First-principles data

Within PBEsol, trigonal ordered Cd$_{0.5}$Mg$_{0.5}$Te in P3m1 is found to have a volume of 33.6 A^3/atom.
Within r²SCAN, cubic VZn$_3$ in Pm$\bar{3}$m is found to have a volume of 13.6 A^3/atom. Experimentally, it has a volume of 14.24 Å³/atom (diffraction).
hexagonal TiHfSi in P6$_3$/mmc (+1.2% biaxial strain in the (0001) plane) was studied in PBEsol, where its volume equals 16.5 A^3/atom.
vacancy-ordered double perovskite Cs$_2$WCl$_6$ in Fm$\bar{3}$m was studied in PBE, where its volume equals 32.6 A^3/atom. Experiment gives Cs2WCl6 (Fm-3m) a volume of 29.87 Å³/atom (293 K, diffraction).
Within PBE, PbHgSe2 in R-3m (at 6 GPa) is found to have a volume of 24.7 A^3/atom.
Within PET-OMAD-S (machine-learned potential), rocksalt PbTe (at 1 GPa) is found to have a volume of 32.7 A^3/atom. In experiments on PbTe (Fm-3m) at ambient pressure, the volume is 33.60 Å³/atom (diffraction).
rhombohedral CrMoC$_2$ in R$\bar{3}$m (+2% biaxial strain in the (0001) plane) was studied in rSCAN, where its volume equals 9.9 A^3/atom.
Within LDA, trigonal In$_8$TeS$_3$Se$_4$ in P3m1 is found to have a volume of 28.1 A^3/atom.
rhombohedral Cd$_3$InAlO$_6$ in R3m (at 10 GPa) was studied in PET-OMAD-S (machine-learned potential), where its volume equals 13.1 A^3/atom.
monoclinic Ni$_3$In$_2$Bi$_2$ in C2/m (+4.5% biaxial strain in the (100) plane) was studied in PBEsol, where its volume equals 19.7 A^3/atom.
Within PET-OMat-S (machine-learned potential), ZrMo3N4 in P-3m1 (at 6 GPa) is found to have a volume of 10.4 A^3/atom.
Within PBE, tetragonal BaSrHf₂O₆ in #123 is found to have a volume of 14.5 A^3/atom.